Calculated properties

## Co2Ni3Si10 (C2/m, #12), biaxially strained by +2% in the (001) plane
GFN1-xTB (tight binding) results
average volume per atom: 15 Å³/atom

## Ag2AuBi (F-43m, #216)
GGA-PBE results
average volume per atom: 21 Å³/atom

## BaMg2Pb2 (P4/nmm, #129)
PET-OMat-S (machine-learned potential) results
average volume per atom: 31 Å³/atom
measured: volume 30.27 Å³/atom (diffraction)

## PtPdIn2 (C2/m, #12)
GGA-PBE results
average volume per atom: 19 Å³/atom